First-principles data

| compound | space group | system | method | remark | highest-frequency Γ mode without LO–TO splitting [cm^-1] | experiment |
|---|---|---|---|---|---|---|
| orthorhombic germanium dioxide | Ima2, no. 46 | +2% strain applied along the [100] axis | r2SCAN | without LO-TO splitting | 991 | unstrained GeO2 (rutile-type, P42/mnm): highest zone-centre phonon 873 cm⁻¹ (300 K, micro-Raman spectroscopy) |